r2SCAN+rVV10 gives triclinic C10H24Ga2I6P2 [P-1] an atomic volume of 14.6 A^3/atom. In the lab, it shows a volume of 14.84 Å³/atom (120 K, diffraction).
r²SCAN gives orthorhombic Ti3Ir2PdGaAl2 [Amm2] an atomic volume of 15.2 A^3/atom.
r²SCAN gives tetragonal LiYCl4 [I4_1/a] an atomic volume of 22.5 A^3/atom.
r2SCAN+U predicts that triclinic Co3TeO8 [P1] has an atomic volume of 9.3 A^3/atom.
r2SCAN+rVV10 predicts that monoclinic CsCdRuCl6 [C2] has an atomic volume of 31.1 A^3/atom.
r²SCAN gives triclinic GaTi5Se8 [P1] an atomic volume of 21.7 A^3/atom.
r2SCAN+rVV10 gives tetragonal Rb2CaEuSb2 [P-4m2] an atomic volume of 41.7 A^3/atom.
r2SCAN+rVV10 predicts that tetragonal CuAlSe2 (copper aluminum selenide) [P4_2/m] has an atomic volume of 25.0 A^3/atom. When CuAlSe2 (I-42d) is measured, the volume is 21.54 Å³/atom (diffraction).
r2SCAN+rVV10 predicts that triclinic C28H24CoN6O8 [P-1] has an atomic volume of 10.0 A^3/atom.
r2SCAN+rVV10 gives triclinic C12H16Cl3N8Rh [P-1] an atomic volume of 10.7 A^3/atom.
r²SCAN predicts that monoclinic AgZn5Al4 [C2/m] has an atomic volume of 15.4 A^3/atom.
r2SCAN+rVV10 gives orthorhombic Cs2PtCl3F [Amm2] an atomic volume of 31.3 A^3/atom.
r²SCAN gives Mg8In3 [C2/m] an atomic volume of 22.4 A^3/atom.
r2SCAN+rVV10 gives SrMg5Bi4 [P-3m1] an atomic volume of 29.6 A^3/atom.
r2SCAN+rVV10 predicts that C17H17ClO4 [P-1] has an atomic volume of 9.2 A^3/atom.
r²SCAN gives LaPd4GaAl2 [R-3m] an atomic volume of 17.8 A^3/atom.
r2SCAN+rVV10 predicts that trigonal SrInPuBr6 [P-31c] has an atomic volume of 37.7 A^3/atom.
r²SCAN gives tetragonal VFeCo [I4mm] an atomic volume of 12.0 A^3/atom.
r²SCAN gives triclinic BaYF6 [P-1] an atomic volume of 15.1 A^3/atom.
r²SCAN predicts that trigonal Ba3Ga2SnO8 [P-3m1] has an atomic volume of 15.4 A^3/atom.
r2SCAN+U predicts that trirutile-type lithium hexafluoromolybdate(IV) has an atomic volume of 11.1 A^3/atom. Experimentally, it has a volume of 11.21 Å³/atom (diffraction).
r2SCAN+U predicts that rhombohedral NiSc2SnO6 [R3] has an atomic volume of 11.4 A^3/atom.
r2SCAN+rVV10 predicts that monoclinic Cs2Cu2NpSe4 [C2/m] has an atomic volume of 27.4 A^3/atom.
r2SCAN+rVV10 gives C13H9NOS [P21] an atomic volume of 9.7 A^3/atom.
r2SCAN+rVV10 predicts that Y8PtTe4Se3 [R-3m] has an atomic volume of 26.8 A^3/atom.
r2SCAN+rVV10 predicts that monoclinic TlNpSnSe3 [P2_1/m] has an atomic volume of 30.3 A^3/atom.
r2SCAN+rVV10 gives C12H22O4 [P-1] an atomic volume of 7.6 A^3/atom.
r²SCAN gives tetragonal GaTaO4 (gallium orthotantalate) [I4_1md] an atomic volume of 10.8 A^3/atom.
r²SCAN gives rhombohedral Ag2Ga13 [R-3m] an atomic volume of 19.2 A^3/atom.
r2SCAN+rVV10 predicts that cubic Eu3PbN [Pm-3m] has an atomic volume of 25.2 A^3/atom.
r2SCAN+rVV10 gives orthorhombic Cu2P8Se3Br2 [Pbcm] an atomic volume of 24.1 A^3/atom. In experiments on Cu2P8Se3Br2 (Pbcm), the volume is 24.20 Å³/atom (diffraction).
r²SCAN gives tetragonal Y4Ga2N [I4/mmm] an atomic volume of 23.3 A^3/atom.